Q: What does r2SCAN give for SnLa2BaO6 (space group R3)?
A: The static dielectric constant is 18.3.

Q: What does PET-OMat-S+D3(BJ) (machine-learned potential) give for Al2In2NAs3 (space group Cm)?
A: The volume is 21.6 Å³/atom.

Q: What does PBEsol+SOC give for NiIrMnMo (space group Pmmm) (remark: doubtful)?
A: The density of states within about 0.2 eV of the Fermi level is 0.684 states/eV per atom, the largest spin moment on one atom is 2.268 μB and the largest orbital moment on one atom, in size is 0.036 μB.

Task: estimate the WC result for B2 AlTi.
Answer: density of states within about 0.2 eV of the Fermi level 1.190 states/eV per atom and mean Fermi velocity 2.677 10⁵ m/s

Task: estimate the vdW-DF-cx result for ordered Si0.5Ge0.25Sn0.25 (space group P3m1).
Answer: density of states within about 0.2 eV of the Fermi level 0.037 states/eV per atom

Task: estimate the r2SCAN result for Nb2Ba2O7 (space group C2/m) (-3% [010] uniaxial strain).
Answer: energy relative to the unstrained cell 0.942 meV/atom and uniaxial stress, positive in tension -0.466 GPa

Task: estimate the r2SCAN result for Zn4SSeTe2 (space group R3m).
Answer: formation energy -0.69 eV/atom

Task: estimate the r²SCAN+D3(BJ) result for Zn2Hg2MgTe5 (space group R3m).
Answer: formation energy -0.46 eV/atom

Task: estimate the B1WC result for hexagonal-diamond Ge (space group P6_3/mmc) (+1.5% shear, axes [0001] and [11-20]).
Answer: computed band gap 0.51 eV

Q: What does LAK give for half-Heusler RuTaSb?
A: The volume is 20.1 Å³/atom.

Task: estimate the M06-2X result for wurtzite InSb (+3.6% shear, axes [1-100] and [0001]).
Answer: computed smallest direct gap 2.736 eV
As measured, unstrained InSb (F-43m) has a band gap of 0.16 eV.

Task: estimate the r2SCAN result for ScRbC2S2O4 (space group P-1) (remark: doubtful: the cell and its end members may not have kept one structure).
Answer: energy of mixing from RbScC2O6 and RbScC2S6 in the R-3 structure 28.10 meV/atom